DFT results

ScCuSi (I4/mmm)
functional: r2SCAN
computed electronic band gap: 0.00 eV

Tl2TiO3 (P21/m)
functional: HSE06
computed electronic band gap: 2.91 eV

Nb₇Ti₂S (Amm2)
functional: r2SCAN
computed electronic band gap: 0.00 eV

RbBr₂ (C2/m)
functional: DD-r2SCANH with spin-orbit coupling
computed electronic band gap: 4.33 eV

CaEr4Sn4Te11 (C2/m)
functional: HSE06
remark: 4f levels left out
computed electronic band gap: 1.52 eV

AgLaSiS₄ (I4̄)
functional: HSE06
computed electronic band gap: 1.54 eV
experiment: AgLaSiS4 (P21/c): band gap 3.33 eV

HfSb2S5 (C2/m)
functional: HSE06
computed electronic band gap: 2.21 eV

Hg₂S₃O₁₀ (P2/c)
functional: r2SCAN
computed electronic band gap: 3.47 eV